First-principles data

Within MS2, trigonal Tl2BiAsSnS6 (P3) is found to have a theoretical smallest direct gap of 1.405 eV.

Within HSE06@PBE, Li2BiNbO6 (R-3) (at 2 GPa) is found to have a theoretical smallest direct gap of 3.092 eV.

Within PBE, orthorhombic PbSi2C3 (Imm2) (uniaxial strain ε = +0.8% along [010]) is found to have a theoretical smallest direct gap of 0.720 eV.

Within HSE06@PBE, tetragonal PbF4 (lead tetrafluoride) (I4/mmm) (pressurized to 2 GPa) is found to have a theoretical smallest direct gap of 4.140 eV.

Within HSE06@PBE, orthorhombic HfMoO5 (Pmn2_1) (uniaxial strain ε = +1.2% along [010]) is found to have a theoretical smallest direct gap of 2.406 eV.

trigonal CdAs2O6 (cadmium metaarsenate) (P-31m) (biaxially strained by +2% in the (0001) plane) was studied in HSE06+D3(BJ), where its theoretical smallest direct gap equals 3.803 eV.

Within PBEsol, tetragonal BiSi2NbO8 (I-4m2) (+2.25% strain along [001], no Poisson relaxation) is found to have a theoretical smallest direct gap of 0.904 eV.

Within PBE, In2GaAlO6 (Cm) is found to have a theoretical smallest direct gap of 1.740 eV.

wurtzite gallium nitride (P6_3mc) (pressurized to 7.5 GPa) was studied in PBE0@PBE, where its theoretical smallest direct gap equals 3.907 eV. As measured, GaN (P63mc) at ambient pressure has a band gap of 3.5 eV (bulk).

Within LDA, rhombohedral Cd2SSe (R3m) is found to have a theoretical smallest direct gap of 0.453 eV.

Within PBE, rhombohedral Pb2ZrSnO6 (R3m) (pressurized to 7.5 GPa) is found to have a theoretical smallest direct gap of 2.944 eV.

Within HSE06@PBE, orthorhombic CdZnS2 (Pmc2_1) is found to have a theoretical smallest direct gap of 2.443 eV.

Within PBE, orthorhombic GaB2As3 (Imm2) (+1% biaxial (001) strain at constant perpendicular cell length) is found to have a theoretical smallest direct gap of 0.843 eV.

Within PBE0@PBE, monoclinic WMoS4 (Cc) is found to have a theoretical smallest direct gap of 2.354 eV. In the lab, Mo0.5W0.5S2 (alloy, 2H, P63/mmc) shows a smallest direct gap of 1.94 eV (80 K, reflectance spectroscopy).

tetragonal SrCaTi2O6 (P4/mmm) (in the unit cell of SrCaHf2O6) was studied in HSE06, where its theoretical smallest direct gap equals 3.111 eV.

Within PBEsol+SOC, cubic HfO2 (Fm-3m) is found to have a theoretical smallest direct gap of 3.734 eV. When HfO2 (phase not stated) is measured, the smallest direct gap is 5.9 eV.

Within RPBE+D4, cubic AlSb (aluminum antimonide) (F-43m) is found to have a theoretical smallest direct gap of 1.788 eV. Experimentally, it has a smallest direct gap of 2.2 eV (Gamma-point gap).

Within HSEsol, a sheet of BiSb3Te6 is found to have a theoretical smallest direct gap of 1.255 eV.

Within GW (G0W0@PBE), hexagonal ZrSiC2 (P6_3mc) (biaxially strained by -1% in the (0001) plane) is found to have a theoretical smallest direct gap of 1.131 eV.

Within HSE06@PBE, rhombohedral Ga7Te10 (R32) (uniaxial strain ε = -1.2% along [1-100]) is found to have a theoretical smallest direct gap of 1.609 eV.

Within MS2, trigonal InAl2Sb2As (P3m1) (in the unit cell of GaAl2Sb2As) is found to have a theoretical smallest direct gap of 0.881 eV.

Within r2SCAN, tetragonal AgBiO2 (P4mm) is found to have a theoretical smallest direct gap of 0.674 eV.

Within PBE, cubic HfTi3C4 (P-43m) is found to have a theoretical smallest direct gap of 0.387 eV.

hexagonal Ca3SeTe2 (P-6m2) was studied in HSE06, where its theoretical smallest direct gap equals 3.424 eV.

Within r2SCAN, cubic NaTaO3 (Pm-3m) is found to have a theoretical smallest direct gap of 3.583 eV. In experiments on NaTaO3 (orthorhombic, Pnma), the band gap is 4.1 eV (direct).

α-ferric oxide (R-3c) (+4.5% biaxial (0001) strain at constant perpendicular cell length) was studied in r2SCAN (remark: doubtful: the run may have ended in a false, metastable or unconverged electronic or spin state), where its theoretical smallest direct gap equals 1.506 eV. As measured, unstrained Fe2O3 (corundum, R-3c) has a smallest direct gap of 2.58 eV (photoelectrochemical spectral response).

rhombohedral GeSb2S4 (R3m) (uniaxial strain ε = +1% along [0001]) was studied in r²SCAN+rVV10, where its theoretical smallest direct gap equals 0.273 eV.

rhombohedral MgCdTe2 (R3m) was studied in mBJ, where its theoretical smallest direct gap equals 2.104 eV.

defect chalcopyrite HgGa2Se4 (I-4) (+1% biaxial strain in the (001) plane) was studied in PBEsol, where its theoretical smallest direct gap equals 0.940 eV. When unstrained HgGa2Se4 (thiogallate, I-4) is measured, the smallest direct gap is 1.95 eV (300 K, optical).

trigonal MoSSe (P-3m1) was studied in GFN1-xTB (tight binding) (remark: doubtful: it relaxed to a cell whose proportions differ from the given one's by over 8%), where its theoretical smallest direct gap equals 1.258 eV.

Within HSE06@PBE, GeSiN2O (P21) (-0.75% biaxial strain in the (100) plane) is found to have a theoretical smallest direct gap of 5.271 eV.

A 2D sheet of GeSe (germanium selenide) was studied in PBE, where its theoretical smallest direct gap equals 1.145 eV.